GaAuTe2 (P1), -0.5% isotropic strain within the (001) plane; HSE06+D3(BJ); calculated smallest direct gap 1.340 eV
CIN (R3m), at 3 gigapascals; rVV10; softest optical mode frequency at q = 0 (negative if unstable) 169.1 cm⁻¹
CsCu2BiCl6 (R-3), at 1 GPa; PBEsol (remark: without LO-TO splitting); highest-frequency Γ mode without LO–TO splitting 285 cm⁻¹
In7Al (P-6m2); WC; DOS within ~0.2 eV of EF 0.450 states/eV per atom
Ba2AgCuBi2 (P-6m2); PBEsol (remark: without LO-TO splitting); highest-frequency Γ mode without LO–TO splitting 148 cm⁻¹
diarsenic triselenide (As2Se3) (Pnma), in the As2S3 lattice; rVV10; softest optical mode frequency at q = 0 (negative if unstable) 16.79 cm⁻¹
ordered Mg0.6Zn0.4O (Immm), at 2 gigapascals; HSE06; calculated energy gap 4.57 eV
Fe3Ag3O4 (R-3m); HSE06 (remark: not the ground state); magnetic moment 1.10 μB per atom
NiCoZr2 (P2_1/m), +1% (001) biaxial strain, out-of-plane dimension fixed; HSE06; DOS within ~0.2 eV of EF 0.629 states/eV per atom; strain energy Es 3.312 meV per atom; mean in-plane normal stress in the tension-positive convention 3.260 GPa
CuMgCa (I4mm); HSE12s; mean atomic volume 23.5 Å³/atom
cubic gallium monoarsenide, +3.6% [111] uniaxial strain; Tersoff (force field); softest optical mode frequency at q = 0 (negative if unstable) 337.6 cm⁻¹
Ag2SbS3 (Imm2); optB88-vdW; calculated energy gap 0.00 eV
Hf2ZrSSe5 (Cm), +1% biaxial strain in the (001) plane; DD-r²SCANH; calculated energy gap 1.52 eV
Ba2SiS2Se2 (P2_1/m); r²SCAN (remark: doubtful); average electron effective mass 1.27 m_0
Hf2SSe2Te (P3m1); RPA@r²SCAN; ΔHf -1.41 eV atom⁻¹
2H-SiC (P63mc); r²SCAN (remark: without LO-TO splitting); highest-frequency Γ mode without LO–TO splitting 848 cm⁻¹ [observed: SiC (3-layer polytype, F-43m): highest zone-centre phonon 795 cm⁻¹ (Raman)]
beryllium telluride (BeTe) (F-43m); SCAN; mean atomic volume 22.4 Å³/atom
GaPtCoTi (I-4m2), at 2 gigapascals; PBEsol; DOS within ~0.2 eV of EF 0.444 states/eV per atom; Fermi-surface average of vF 2.191 10⁵ m/s
Ge3Ga3Sb3SeS2 (P31m), +1% [11-20] uniaxial strain; rVV10; mean atomic volume 27.2 Å³/atom
ordered Al0.5Ga1.5Te3 (P1); HSE06; ΔHf -0.45 eV atom⁻¹
NiYLiSi (F-43m); MACE-MPA-0 (machine-learned potential); ΔHf -0.52 eV atom⁻¹
Fe2Nb (I4/mmm); optB88-vdW; mean atomic volume 13.6 Å³/atom
RhNbGe (F-43m), +1% [110] uniaxial strain; MACE-MPA-0 (machine-learned potential); mean atomic volume 18.2 Å³/atom
HfZr3Pt8 (Immm); HSE06; DOS within ~0.4 eV of EF 0.405 states/eV per atom